Simulation summary

hexagonal diamond silicon, -1.5% (0001) biaxial strain | DFT (LDA) | volume per atom 19.1 Å³ per atom [measured: unstrained Si (Fd-3m): volume = 20.02 Å³/atom (diffraction)]
nickel dioxide (P63mc), +0.75% (0001) biaxial strain | vdW-DF-cx (remark: doubtful: it relaxed to a cell whose proportions differ from the given one's by over 8%) | volume per atom 9.6 Å³ per atom
Al2Ir3Mn3Ta3Tl (Imm2) | r2SCAN+rVV10+SOC | volume per atom 14.5 Å³ per atom
AgAuInPd (P42/mmc) | DFT-HSE06 | volume per atom 17.6 Å³ per atom